[CAM-B3LYP] InRbS₂ (space group C2/c), at the r2SCAN+rVV10 geometry: calculated band gap = 5.95 eV
[HSE06] rock-salt NaH: mean atomic volume = 13.9 Å^3/atom [experiment: volume 14.53 Å³/atom (diffraction)]
[B3LYP] Cs2NaBiCl6 (space group Fm-3m): calculated lowest direct bandgap = 5.16 eV
[revPBE] C16 NiZr₂ (space group I4/mcm): C33 = 151 GPa, C44 = 21.8 GPa, C66 = 6.6 GPa [experiment: C33 147 GPa (CuAl2 (C16) type), C44 23.99 GPa (single crystal, 293 K), C66 9.66 GPa (single crystal, 293 K)]
[PBE] Fe₂SiO₄ olivine (remark: in its own antiferromagnetic order): magnetic moment per atom = 0.00 μ_B/atom
[vdW-DF2] KB3O5 (space group P21/c): ΔE_f = -2.62 eV/atom [experiment: K2B6O10 (phase not stated): formation enthalpy -1107.4 kcal/mol (polycrystal, 298 K, solution calorimetry)]
[r2SCAN+rVV10] neodymium orthoferrite (FeNdO₃): ΔE_f = -2.81 eV/atom [experiment: formation enthalpy -1362 kJ/mol (298.15 K)]
[PBE+D3] MnI2 (space group P-3m1) (remark: D3 may have made this false): Mn spin moment = 4.37 Bohr magnetons [experiment: ordered moment 4.6 μB (trigonal, for Mn, 1.3 K)]
[optB88-vdW] LiCa3OsO6 (space group R-3c): a-axis lattice constant = 9.268 Å, lattice constant c = 10.762 Å [experiment: a = 9.274, c = 10.78 Å (290 K, diffraction)]
[optB86b-vdW] Nb₃Br₈ (space group R-3m): magnetic moment per atom = 0.00 μ_B/atom
[PBE0] Na2Mg(CO3)2 (space group R-3): mean atomic volume = 10.5 Å^3/atom [experiment: volume 10.54 Å³/atom (diffraction)]
[r²SCAN] CdI2-type TiCl₂: a-axis lattice constant = 3.614 Å, lattice constant c = 6.131 Å [experiment: a = 3.561, c = 5.875 Å]
[HSE06 with spin-orbit coupling] rock-salt KF, geometry optimized with r2SCAN: calculated lowest direct bandgap = 8.24 eV [experiment: band gap 10.9 eV]
[mTASK] InNaTe₂ (space group I4/mcm), at the r2SCAN+rVV10 geometry: calculated band gap = 1.78 eV
[revPBE+D3] galaxite (Al₂MnO₄) (remark: D3 may have made this false): effective isotropic shear modulus μ = 73.1 GPa, tensile modulus (isotropic) = 194 GPa, polycrystalline Poisson's ratio ν = 0.326, C11 = 257 GPa, C12 = 151 GPa, C13 = 151 GPa [experiment: shear modulus 88.7 GPa (single crystal, Brillouin scattering), C11 271.3 GPa (single crystal, Brillouin scattering), C12 164.8 GPa (single crystal, Brillouin scattering)]
[revPBE+D3] Nb2C (space group Pnma): ΔE_f = -0.52 eV/atom [experiment: Nb2C (Mo2C type, hexagonal, P63/mmc): formation enthalpy -190 kJ/mol (298 K)]
[revPBE+D3] AuCu3-type In₃Yb: ΔE_f = -0.43 eV/atom
[PBE] FeB-type TiSi: ΔE_f = -0.77 eV/atom [experiment: formation enthalpy -143 kJ/mol (mass spectrometry)]
[LAK] Ni₂B (space group I4/mcm): ΔE_f = -0.18 eV/atom [experiment: formation enthalpy -63.8 kJ/mol (tetragonal, 298 K)]
[r2SCAN+rVV10] red bronze Mo₃KO₉: cohesive energy per atom = 5.62 eV/atom
[r²SCAN] hcp Ru (space group P63/mmc): bulk elastic modulus = 341 GPa [experiment: bulk modulus 323.4 GPa (hcp, powder, 300 K, XRD compression curve to 151 GPa)]
[BEEF-vdW] cubic Tl₂Cd₂S₃O₁₂: calculated band gap = 4.00 eV
[r2SCAN+rVV10] sigma-AlTa₂ (space group P4₂/mnm): a-axis lattice constant = 9.880 Å, lattice constant c = 5.176 Å [experiment: a = 9.828, c = 5.232 Å (Nb2Al type)]
[HSEsol] AsSeI (space group P2₁/c): a-axis lattice constant = 9.079 Å, b = 4.062 Å, lattice constant c = 13.338 Å, β = 132.67 °
[MS2] Sr (space group Fm-3m): effective isotropic shear modulus μ = 6.50 GPa, tensile modulus (isotropic) = 16.6 GPa, polycrystalline Poisson's ratio ν = 0.277, C11 = 16.1 GPa, C12 = 10.6 GPa, C13 = 10.6 GPa [experiment: shear modulus 6.03 GPa, Young's modulus 15.7 GPa (fcc, 300 K, annealed), Poisson's ratio 0.28 (fcc, polycrystal, derived from measured elastic moduli), C11 14.7 GPa (single crystal, 298 K), C12 12.04 GPa (from measured phonon spectra)]
[revPBE+D3] ZnMn2O4 (space group I41/amd): highest zone-centre mode frequency (LO/TO splitting included) = 669 cm-1
[BLYP] cubic BN: C33 = 769 GPa, C44 = 423 GPa, C66 = 423 GPa [experiment: C44 480 GPa (cubic)]
[r2SCANh] anti-NiAs-type CrH: mean atomic volume = 8.5 Å^3/atom
[BLYP] C15 TaV2 (space group Fd-3m): ΔE_f = -0.09 eV/atom
[LC-ωPBE] W₂BiErO₉ (space group Pnma), geometry optimized with r2SCAN (remark: 4f levels left out): calculated band gap = 9.40 eV
[revTPSS] α-CoI₂ (remark: it relaxed far from the starting structure): a-axis lattice constant = 4.004 Å, lattice constant c = 8.315 Å [experiment: a = 3.96, c = 6.65 Å (CdI2 type)]
[optB88-vdW] alpha-Li₂O: a-axis lattice constant = 4.600 Å [experiment: a = 4.62 Å (fluorite, X-ray diffraction)]